DFT results

Task: estimate the LDA result for V2CP MAX phase.
Answer: electronic density of states near the Fermi level (within about 0.2 eV) 0.438 states/eV per atom

Q: What does HSE06 give for CaB2C2 (No. 58)?
A: The cell volume per atom is 11.0 Å3/atom.

Q: What does MS-B86bl give for Ir5Si (Cmmm)?
A: The electronic density of states near the Fermi level (within about 0.2 eV) is 0.798 states/eV per atom.

Task: estimate the PBEsol result for Sc2VPO8 (No. 119).
Answer: calculated band-gap energy 2.85 eV
When ScV0.5P0.5O4 (alloy, I41/amd) is measured, the band gap is 3.46 eV (295 K, diffuse reflectance).

Q: What does PBEsol give for BaZnGa2Al (No. 119) (ε_[001] = +1%, uniaxial)?
A: The cell volume per atom is 21.5 Å3/atom.

Task: estimate the HSE12s result for Cd2SnSe2Te (C2/m).
Answer: calculated band-gap energy 0.00 eV

Q: What does HSE06 give for AuHg2AlS4 (No. 121) (at the lattice parameters of AgHg2AlS4)?
A: The minimum optical phonon frequency ω_min at the Γ point (imaginary modes negative) is -28.61 cm-1.

Q: What does PBEsol give for Sr4CdPbP2As2 (Pm)?
A: The directional harmonic mean hole mass ⟨1/mh*⟩⁻¹ is 0.254 mₑ.

Q: What does mBEEF give for Mn2Fe4Al3In3 (No. 139)?
A: The electronic density of states near the Fermi level (within about 0.4 eV) is 0.555 states/eV per atom, the spin polarization ratio near the Fermi energy is -46.22 % and the highest spin magnetic moment among all atomic sites is 3.442 μ_B.

Q: What does r2SCAN+D3(BJ)-ATM give for Y3As2Bi (P-3m1) (-1.6% biaxial strain in the (0001) plane)?
A: The cell volume per atom is 26.0 Å3/atom.

Q: What does PBEsol give for AuSnBi (F-43m)?
A: The cell volume per atom is 26.5 Å3/atom.

Task: estimate the PET-OMat-S (machine-learned potential) result for LaNiCuSi (No. 187).
Answer: minimum optical phonon frequency ω_min at the Γ point (imaginary modes negative) 53.53 cm-1